First-principles data

Formula  Space group  System  Method  Remark  Result  experiment
alpha-GeSe  Pnma  sheet, 2 layers  LDA  -  electron affinity χ 3.79 eV  GeSe (Pnma): electron affinity 4.27 eV (ionisation energy less the band gap)
In2GaSbAs2  P3m1  Si substituting for Ga (next to 3 As and 1 Sb), 1 in 6  PBE  -  ΔE_sub 1.30 eV  -
CuGaS2  P3m1  -  SevenNet-0 (machine-learned potential)  -  G_VRH 21.87 GPa; Young's modulus (Voigt–Reuss–Hill average) 59.02 GPa; second-order elastic constant C11 92.56 GPa; second-order elastic constant C12 59.63 GPa; second-order elastic constant C13 39.67 GPa; second-order elastic constant C33 124.2 GPa  -
NbV₂C₃  Immm  -  PBEsol  -  formation energy -0.51 eV atom⁻¹  -
SiS2  P42/nmc  -  RPBE+D3  -  conduction-band effective mass 0.38 m0  -
vacancy-ordered double perovskite Rb2SnCl6  Fm-3m  Al substituting for Sn, 1 in 4  PBEsol  doubtful  M_tot per cell 0.500 μB; largest local spin magnetic moment μ_spin 0.049 μB  -
ordered Mg₀.₂₅Zn₀.₇₅SiO₃  C2  -  PBE+D3(BJ)  doubtful: it includes the strain energy of another functional's geometry  formation energy -2.25 eV atom⁻¹  -
ordered Sb₂Se₁.₅Te₁.₅  P1̄  -  PBE+D3(BJ)  -  formation energy -0.18 eV atom⁻¹  -
cubic perovskite PbSnO₃  -  neutral lead vacancy, 40-site supercell  PBEsol  -  average displacement of first-nearest-neighbor atoms away from the defect site 0.157 Å; maximum atomic displacement in the host lattice 0.157 Å  -
AgRu  P-6m2  (11-20) surface, 6.7 Å film  r2SCAN  -  DOS within ~0.2 eV of E_F 0.924 states/eV per atom  -
AlGaN2  R-3m  -  r²SCAN+D3(BJ)  -  K_0 267 GPa  -
marcasite-type OsP₂  -  (0 1 0) facet, 11.8 Å thick film  PBEsol  -  VBM depth below vacuum 5.39 eV  -
CoCuRh₄O₈  F4̄3m  -  CHGNet 0.3.0 (machine-learned potential)  -  G_VRH 28.38 GPa; Young's modulus (Voigt–Reuss–Hill average) 78.94 GPa; Γ-point frequency of the computational cell's topmost phonon branch 442.5 1/cm; energy relative to the composition-weighted average of CuRh₂O₄ and CoRh₂O₄ in their Fd3̄m forms -3.665 meV/atom; Poisson's ratio (Voigt–Reuss–Hill average) 0.391; polycrystalline P-wave velocity 4.802 km s⁻¹  -
α-quartz SiO₂  -  (101̄0) facet, 7.2 Å thick film  PBE  -  surface energy γ 2.39 J/m²  surface energy 1 J/m² (quartz, single crystal, (10-10) face)
Bi₂O₂Te  I4/mmm  -  MACE-MPA-0 (machine-learned potential)  -  V/N 20.6 Å^3/atom  -
BiAs  -  (100) surface slab, ≈11-Å-thick layer  PBEsol  -  workfunction 4.30 eV  -